* Ga$_{4}$SnS$_{7}$ (space group #7): DFT (r2SCAN) energy of formation -0.78 eV/atom
* HfPtSi (space group Pnma), (210) surface: DFT-PBEsol work function 4.48 eV
* PbPtTe (space group #198), (201)-oriented surface: DFT (r2SCAN) surface energy 0.55 J/m2
* FeRu$_{16}$Si$_{15}$ (space group #225): DFT (r2SCAN) shear modulus 114 GPa, Young's modulus 301 GPa
* HoCoSi (space group P4/nmm): revTPSS energy of formation -0.81 eV/atom
* BiCrSb$_{14}$Te$_{24}$ (space group #8): r²SCAN+rVV10 volume 32.6 Å³/atom
* Cd$_{2}$Zn$_{2}$TeSe$_{3}$ (space group #5): HSEsol, of the electrons alone, at long wavelengths refractive index 2.557, birefringence 0.024
* LaCu$_{2}$Sb$_{2}$ (space group #129): r²SCAN+rVV10 density 7.82 g/cm³, energy above competing phases 92 meV/atom, cohesive energy 4.20 eV/atom, states at Fermi level 0.27 per eV per atom
* SrCa$_{2}$O$_{3}$ (space group #164): r²SCAN+rVV10 net moment 0.00 μB/atom
* Al4C2SeS (space group I-4): DFT (r2SCAN) energy of formation -0.64 eV/atom
* Cd2SnSe4 (space group I-4): r²SCAN+rVV10 energy of formation -0.59 eV/atom
* Li$_{5}$GaGe$_{2}$O$_{8}$ (space group #9): hybrid DFT (HSE06) volume 10.6 Å³/atom
* Ti$_{3}$Ge (space group #82): DFT (r2SCAN) density 5.36 g/cm³, energy above competing phases 16 meV/atom, cohesive energy 4.97 eV/atom, states at Fermi level 0.82 per eV per atom
* SmAuSb$_{2}$ (space group #129): r²SCAN+rVV10 shear modulus 33 GPa, Young's modulus 87 GPa
* CrNbSe$_{5}$ (space group #11): r²SCAN+rVV10 energy of formation -0.77 eV/atom
* NiP (space group Pbca): DFT (r2SCAN) volume 12.5 Å³/atom; vs measured: volume = 12.72 Å³/atom (diffraction)
* copper germanide (space group #194): DFT (r2SCAN) volume 12.4 Å³/atom
* monoclinic manganese metagermanate: r²SCAN+U (on a learned potential's structures, which DFT didn't relax again where its forces were small, with any size correction from that potential's own relaxations) migration barrier for interstitial Cu along the easiest path 0.916 eV
* A15 Nb$_{3}$Ga (space group #223): DFT (r2SCAN) density 8.40 g/cm³, cohesive energy 5.77 eV/atom, states at Fermi level 1.545 per eV per atom
* SrAs$_{2}$S$_{4}$ (space group #1): DFT (r2SCAN) energy of formation -0.79 eV/atom
* Ba6ZnHf(BO3)6 (space group R-3): DFT (r2SCAN) energy of formation -2.97 eV/atom
* BaSrZnTeO$_{6}$ (space group #216), (331)-oriented surface: DFT (r2SCAN) (remark: perhaps lowered by a distortion) surface energy 1.22 J/m2
* Cs2Cd2Te2S (space group C2/m): r²SCAN+rVV10 density 5.01 g/cm³, energy above competing phases 8 meV/atom, cohesive energy 2.76 eV/atom
* MnNi$_{3}$Ga (space group #15): DFT (r2SCAN) density 8.61 g/cm³, energy above competing phases 51 meV/atom, cohesive energy 4.28 eV/atom, states at Fermi level 0.53 per eV per atom